First-principles data

compound  space group  system  experiment  theory  remark  result
GeSi$_{2}$Ti$_{2}$  No. 71  -  -  TM  -  density of states within about 0.2 eV of the Fermi level 0.315 states/eV per atom
Ge$_{2}$HfSi$_{2}$Ti  No. 5  -  -  DFT-r2SCAN  -  volume 15.9 Å³/atom
GeHf$_{2}$SiZr$_{2}$  No. 5  -  -  SG4  -  theoretical band gap 0.00 eV
EuCo2P2  I4/mmm  -  band gap 0 eV (a metal, no gap)  DFT-PBEsol  -  theoretical band gap 0.00 eV
Ga$_{6}$HfTi  No. 123  -  -  MS2  doubtful  density of states within about 0.2 eV of the Fermi level 0.498 states/eV per atom
AuLaSe$_{2}$  No. 12  (001) biaxial strain, ε = -1%  -  M05-2X  -  theoretical band gap 4.25 eV
K2NiF4-type F$_{4}$MgRb$_{2}$  No. 139  uniaxially strained by +3% along [100], zero transverse strain  -  HSE06+BSE  -  binding energy of the lowest direct exciton 1.579 eV; energy of the lowest bright exciton 6.857 eV; refractive index at 589 nm with excitons 1.498
Ag$_{2}$Ca$_{3}$  No. 164  -  -  DFT-r2SCAN  -  volume 29.8 Å³/atom
Zn3CdO2S2  C2  +1% biaxial strain in the (001) plane  -  DFT-PBEsol  -  lowest optical phonon at the zone centre (negative if imaginary) 77.99 cm⁻¹
In4GaAlP2As4  P1  -  -  DFT-r2SCAN  -  theoretical band gap 0.86 eV
RbF2  I4/mmm  -  -  DFT-HSE06  doubtful: the average over energy may be far from the value at the Fermi level itself, and can even change the other way  density of states within about 0.4 eV of the Fermi level 0.832 states/eV per atom
Bi$_{2}$In$_{4}$SbSe  No. 121  -  -  DFT-r2SCAN  -  density of states within about 0.4 eV of the Fermi level 0.271 states/eV per atom; highest zone-centre vibration of the computed cell 153.3 cm⁻¹; energy of mixing from In4Sb3Se and In4Bi3Se in the I-42m structure 6.452 meV/atom
BaLu2O4  Cmcm  -  -  DFT-r2SCAN  -  volume 15.0 Å³/atom
XeBr2  I4/mmm  -  -  DFT (LDA)  -  lowest optical phonon at the zone centre (negative if imaginary) 55.41 cm⁻¹
AlN$_{6}$Sc$_{5}$  No. 47  -  -  DFT-r2SCAN  -  volume 11.0 Å³/atom
AlGa4P4Sb  R3m  -  -  DFT-PBEsol  -  formation energy -0.33 eV/atom
MoRu$_{3}$  No. 139  -  -  DFT-r2SCAN  -  theoretical band gap 0.00 eV
AuCd$_{5}$  No. 189  constrained to the AuAg$_{5}$ lattice  -  DFT-PBEsol  -  resistivity at 300 K 3.9 μΩ cm
Fr2K6Te3Se  Fmm2  -  -  DFT-PBEsol  -  static dielectric constant 7.3
AlCuNiTi  No. 216  (001) biaxial strain, ε = +0.5%  -  HSE12s  without LO-TO splitting  highest zone-center phonon 314 cm-1
MgPt$_{5}$  No. 65  uniaxially strained by +1.5% along [100], zero transverse strain  -  EAM (force field)  -  lowest optical phonon at the zone centre (negative if imaginary) 74.79 cm⁻¹
HgS$_{2}$Se$_{2}$Zn$_{3}$  No. 160  -  -  optB86b-vdW  doubtful: it includes the strain energy of another functional's geometry  formation energy -0.59 eV/atom
BiLaRb$_{2}$STe$_{3}$  No. 6  -  -  DFT-r2SCAN  -  mean distance from Te to its 6 nearest neighbours 3.426 Å; mean distance from S to its 6 nearest neighbours 3.287 Å
h-BN  P63/mmc  +4.5% shear strain between [0001] and [1-100]  BN (hexagonal layered, P63/mmc): smallest direct gap 6.36 eV (film, 300 K, photocurrent excitation spectroscopy)  MS2  -  theoretical smallest direct gap 4.931 eV